Simulation summary

trigonal Ga6As5Sb in P3m1 / DFT (PBEsol) / lattice constant a 4.076 Å / lattice constant c 19.98 Å
monoclinic La4MoSeS2Te8 in Cm / mBEEF / spin polarisation near the Fermi level -12.47 % / largest spin moment on one atom 0.858 μB
tetragonal Au4Ag4Sn in I4/mmm / HISS / density of states within about 0.4 eV of the Fermi level 0.226 states/eV per atom
orthorhombic rhodium sesquisulfide in Pbcn / DSH+SOC / calculated widest gap near the Fermi level 1.080 eV / calculated gap between filled and empty levels 1.080 eV; vs lab value: band gap = 0.8 eV (300 K, thermal activation)
Zr2MoB6 in P6/mmm, neutral B vacancy, 27-atom cell / SCAN+rVV10 / density of states within about 0.4 eV of the Fermi level 0.278 states/eV per atom
monoclinic Ir2In5 in C2/c / PET-OMAD-S (machine-learned potential) (remark: without LO-TO splitting) / highest zone-center phonon 222 cm⁻¹
Rb2CaBr4 in C2/m / DFT (PBEsol) / hole mass (harmonic mean over directions) 1.048 m_e / shear modulus (Hill average) 8.59 GPa / Young's modulus (Hill average) 21.66 GPa / Poisson's ratio (Hill average) 0.261 / longitudinal speed of sound in a polycrystal 2.690 km/s
YbNiAl in P-62m, (10-10) surface, 22.8 Å film / r2SCAN+rVV10 (remark: doubtful: it includes the strain energy of another functional's geometry) / surface energy 1.6 J/m²
triclinic NbSeSI2 in P-1 / r2SCAN+D3(BJ) / volume 30 Å³ per atom
ZrSnS2Te2, Br replacing S (next to 2 Sn and 1 Zr) in a sheet, 1-in-12 replacement / r2SCAN meta-GGA / substitution energy -0.6 eV
orthorhombic Ir8Ag5Rh in Amm2 / r2SCAN meta-GGA / volume 15 Å³ per atom
orthorhombic Fe4CoNi3Pt4 in Imm2 / MACE-MPA-0 (machine-learned potential) / transverse speed of sound in a polycrystal 2.625 km/s / elastic Debye temperature 371.0 K
Zn2Pt19Ag15 in P1, close pair / BEEF-vdW / density of states within about 0.4 eV of the Fermi level 0.691 states/eV per atom
monoclinic BaSrY2O5 in Cm / DFT-LDA (remark: doubtful: it includes the strain energy of another functional's geometry) / formation energy -3.4 eV per atom
tetragonal V3Te2 in I4/mmm, S replacing Te, 1-in-10 replacement / rev-vdW-DF2 (remark: doubtful: it includes the strain energy of another functional's geometry) / substitution energy -1.6 eV
Tl2ZnSiTe4 in I-42m, (100) surface, 12.5 Å film / DFT (PBEsol) / electron affinity 4.6 eV